First-principles data

When InGa<sub>2</sub>Al<sub>3</sub>Se<sub>3</sub>S<sub>3</sub> (P31m) is calculated with TPSSh, the calculated band gap E<sub>g</sub> is 2.17 eV.
We ran TASK on InPbO<sub>3</sub> (P-31m) (remark: doubtful: the gap is so narrow that the bands may be crossed or inverted) and found that its calculated band gap E<sub>g</sub> is 0.12 eV.
We ran DFT (PBEsol) on rocksalt CaO (under +4.5% shear between [110] and [001]) and found that its calculated band gap E<sub>g</sub> is 3.46 eV. In experiments on unstrained CaO (Fm-3m), the band gap is 7.0 eV.
We ran HSEsol on In3Al4SbAs6 (Cm) and found that its calculated band gap E<sub>g</sub> is 1.18 eV.